Calculated properties

| compound | symmetry | case | functional | remark | result | expt. |
|---|---|---|---|---|---|---|
| BaTiN2 | I-42d | at 5 GPa | r²SCAN | - | cell parameter a 5.744 Å; c lattice constant 7.883 Å; mass density 5.444 g/cm3; average distance from each atom to its closest neighbor 2.111 Å; shortest center-to-vertex distance in the Ti coordination polyhedron 1.905 Å; first-shell Ti bond distance (max.) 1.905 Å | - |
| AlSc3Ru2 | P4/mmm | - | PBEsol | - | elastic stiffness c33 157.2 GPa; elastic stiffness c44 60.67 GPa; Drude plasma energy ħω_p averaged over directions 5.166 eV; in-plane Drude plasma frequency 5.476 eV; c-axis unscreened plasma energy 4.483 eV; directionally averaged resistivity–mean free path product 11.25 10⁻¹⁶ Ω m² | - |
| ordered MgTe$_{0.25}$S$_{0.75}$ | No. 215 | - | r²SCAN | doubtful | direction-averaged hole mass m$_{h}$ (harmonic mean) 0.753 m₀ | - |
| intermetallic In$_{2}$PdNi | No. 123 | +4.5% shear, axes [001] and [100] | rev-vdW-DF2 | - | density of states within about 0.2 eV of the Fermi energy 0.415 states/eV per atom; Fermi velocity averaged over the Fermi surface 7.691 10⁵ m/s; ΔE vs. the undeformed cell 5.642 meV atom⁻¹; τ$_{shear}$ 2.487 GPa | - |
| α-As | - | -3% [11$\bar{2}$0] uniaxial strain | r2SCAN+D3(BJ) | without LO-TO splitting | highest optical phonon frequency at Γ 269 cm⁻¹ | unstrained As (A7, R-3m): highest zone-centre phonon = 257 cm⁻¹ (A1g mode, approximate, Raman spectroscopy) |
| HfTaN (hafnium tantalum nitride) | No. 65 | - | optB86b-vdW | - | density of states within about 0.2 eV of the Fermi energy 0.506 states/eV per atom | - |
| BaNi2Al2 | C2/m | - | PBEsol | - | formation energy per atom -0.3 eV/atom | - |
| rhombohedral Bi | No. 166 | biaxially strained by -0.8% in the (11$\bar{2}$0) plane | LDA | - | V/N 33 Å³ per atom | unstrained Bi (R-3m): volume = 35.39 Å³/atom (diffraction) |
| ZrRu$_{4}$Si$_{3}$ (zirconium ruthenium silicide) | No. 123 | - | r²SCAN | - | ab-plane electron-phonon resistivity at room temperature 22.00 micro-ohm cm; phonon resistivity ρ$_{ph}$ parallel to c at room temperature 147.4 micro-ohm cm; electron-phonon mass enhancement parameter λ 0.257; electron mean free path λ (300 K) 18.55 nm | - |
| Cs$_{2}$BaCaZnSe$_{4}$ | No. 8 | +3% biaxial strain in (010), no Poisson relaxation | r²SCAN | - | mean high-frequency relative permittivity 3.948; mean long-wavelength refractive index 1.987 | - |
| intermetallic Hf$_{3}$In | No. 223 | pressure: 6 GPa | HSE06 | without LO-TO splitting | highest optical phonon frequency at Γ 228 cm⁻¹ | - |
| Cd$_{7}$S$_{5}$Te$_{2}$ | No. 160 | - | PBEsol | - | K$_{0}$ 53 GPa | - |